1. thallium zinc fluoride Tl₂ZnF₄ (space group I4/mmm), biaxially strained by -1% in the (001) plane: hybrid DFT (HSE06) theoretical smallest direct gap 4.854 eV, optical transition energy (median) 8.749 eV, E(ε) − E(0) 1.036 meV/atom, mean in-plane stress σ_∥ (positive = tensile) -0.763 GPa
2. C₆H₁₁NSe₅ (space group P1), at p = 4 GPa: r2SCAN+D3(BJ)-ATM theoretical smallest direct gap 1.430 eV
3. CSe₂ (space group Pa-3), at p = 1 GPa: GLLB-SC theoretical smallest direct gap 3.721 eV
4. MgIn2GeN4 (space group I-42m): hybrid DFT (HSE06) theoretical smallest direct gap 2.021 eV, hole effective mass m_h* harmonically averaged over directions 0.405 m_e
5. Pb3SeTe2 (space group P-3m1): hybrid DFT (HSE06) theoretical smallest direct gap 1.043 eV
6. ytterbium iodide YbI₂ (space group Pnnm), applied [001]–[100] shear of +5.4%: hybrid DFT (HSE06) (remark: doubtful: two programs disagree under PBEsol; 4f levels left out) theoretical smallest direct gap 4.634 eV
7. Hg₃ZnS₂Se₂ (space group Cmm2), -2% strain applied along the [100] axis: r2SCANh theoretical smallest direct gap 0.559 eV
8. CuAgIn2S3Te (space group Cm): sX-LDA theoretical smallest direct gap 0.706 eV
9. NiAs-type MgTe (space group P63/mmc), +1% uniaxial strain along [11-20]: MN12-L theoretical smallest direct gap 3.248 eV [observed: unstrained MgTe (F-43m): band gap = 3.6 eV]
10. GaSCl (space group Amm2), biaxially strained by +0.75% in the (001) plane: DFT (LDA) (remark: doubtful: it relaxed to a cell whose proportions differ from the given one's by over 8%) theoretical smallest direct gap 2.100 eV
11. MgPb4Se5 (space group R-3m): TASK theoretical smallest direct gap 1.557 eV
12. KAt (space group P63/mmc): WC theoretical smallest direct gap 3.118 eV
13. C₈H₁₈N₄O₆ (space group P2₁/c), at p = 0.5 GPa: HSE06+D3(BJ) theoretical smallest direct gap 5.252 eV
14. SrMg₂P₂O₈ (space group R-3): DFT (r2SCAN) theoretical smallest direct gap 6.400 eV
15. calcium titanium fluoride CaTiF₆ (space group Fm-3m), biaxially strained by +2% in the (001) plane: hybrid DFT (HSE06) theoretical smallest direct gap 6.938 eV, E(ε) − E(0) 5.673 meV/atom, mean in-plane stress σ_∥ (positive = tensile) 2.886 GPa
16. Sc₂Si₄O₁₁ (space group P-1), +0.8% strain applied along the [100] axis: GW (G0W0 from HSE06) theoretical smallest direct gap 7.717 eV